DFT results

With HISS, we obtain for CsKC2 [Pnma] a calculated min. direct gap of 5.384 eV.

With HISS+SOC, we obtain for the (001) lanthanum scandate surface [P2$_1$/m, #11] (6.4 Å film) a calculated min. direct gap of 5.247 eV. In experiments on bulk LaScO3 (Pnma), the band gap is 6.0 eV (onset of optical conductivity).

Calculations on the (001) BaHfSe$_3$ surface [Cmcm, #63] (10.4 Å film) with HISS yield a calculated min. direct gap of 2.430 eV.

Calculations on a slab model of the (110) surface of indium phosphide (about 10 Å thick, with Sb for the outermost P) with GW (G0W0 from r2SCAN) yield a calculated min. direct gap of 1.445 eV.

With DFT (LDA), we obtain for the (010) Bi$_3$SbTe$_6$ surface [P2$_1$/m, #11] (8.6 Å film) a calculated min. direct gap of 0.843 eV.

Calculations on WMoO6 [Pm] with r2SCAN+rVV10 yield a calculated min. direct gap of 2.771 eV.

Calculations on Ga$_4$AlP$_4$As [I$\bar{4}$m2, #119] with hybrid DFT (HSE06) yield a calculated min. direct gap of 2.110 eV.

With WC, we obtain for the (001) Mg$_2$NF surface [I4$_1$/amd, #141] (10.0 Å film) a calculated min. direct gap of 2.150 eV.

Calculations on the (100) surface of BaMgSnAs2 [Cmc21] (9.1 Å film) with N12-SX yield a calculated min. direct gap of 0.791 eV.

Calculations on the (11$\bar{2}$0) InAlPSb surface [R3m, #160] (10.5 Å film) with HSEsol+SOC yield a calculated min. direct gap of 1.303 eV.

With HISS+SOC, we obtain for LaBiO$_3$ [P2$_1$/c, #14] a calculated min. direct gap of 2.881 eV.

With hybrid DFT (HSE06), we obtain for the (100) CdSn$_4$Se$_5$ surface [I4/m, #87] (14.0 Å film) (remark: doubtful: the cells may differ in a second way, such as a distortion that only some of them made, so their differences needn't come from the stated change) a calculated min. direct gap of 1.069 eV.

Calculations on the (11$\bar{2}$0) CdHg$_3$ZnTe$_5$ surface [R3m, #160] (9.1 Å film) with hybrid DFT (HSE06) yield a calculated min. direct gap of 1.629 eV.

Calculations on the (100) surface of BeAg2SnS4 [I-42m] (10.5 Å film) with hybrid DFT (HSE06) yield a calculated min. direct gap of 1.797 eV.

Calculations on the (11$\bar{2}$0) KNaPH surface [P3m1, #156] (7.4 Å film) with hybrid DFT (HSE06) yield a calculated min. direct gap of 1.201 eV.

Calculations on a 2D slab of SrMgBiI [R$\bar{3}$m, #166] (1 layer) with SCAN yield a calculated min. direct gap of 1.588 eV.

With DFT (r2SCAN), we obtain for the (11$\bar{2}$0) Tl$_3$OAt surface [P6$_3$/mmc, #194] (10.8 Å film) a calculated min. direct gap of 1.807 eV.

Calculations on the (11$\bar{2}$0) ScTlGeCl$_6$ surface [P312, #149] (10.0 Å film) with DFT (LDA) yield a calculated min. direct gap of 3.008 eV.

Calculations on the (010) BaGaSnSb$_3$ surface [P2$_1$/m, #11] (4.5 Å film) with TASK yield a calculated min. direct gap of 1.150 eV.

With BLYP, we obtain for the (101) mercury sulfide surface [P4$_2$/mnm, #136] (14.4 Å film) a calculated min. direct gap of 1.969 eV. Experiment gives bulk HgS (P3121) a band gap of 2.0 eV (red form).

Calculations on the (110) Ga$_2$PSb surface [I$\bar{4}$2d, #122] (4.1 Å film) with HISS yield a calculated min. direct gap of 2.538 eV.

With DFT (r2SCAN), we obtain for the (100) cadmium stannate surface [C2/m, #12] (10.0 Å film) a calculated min. direct gap of 1.310 eV.

Calculations on the (100) Cd$_2$ZnSeTe$_2$ surface [Cmc2$_1$, #36] (13.2 Å film) with sX-LDA yield a calculated min. direct gap of 1.944 eV.

Calculations on the (110) Mg$_2$CdN$_2$ surface [I4/mmm, #139] (8.8 Å film) with r2SCAN+rVV10 yield a calculated min. direct gap of 0.820 eV.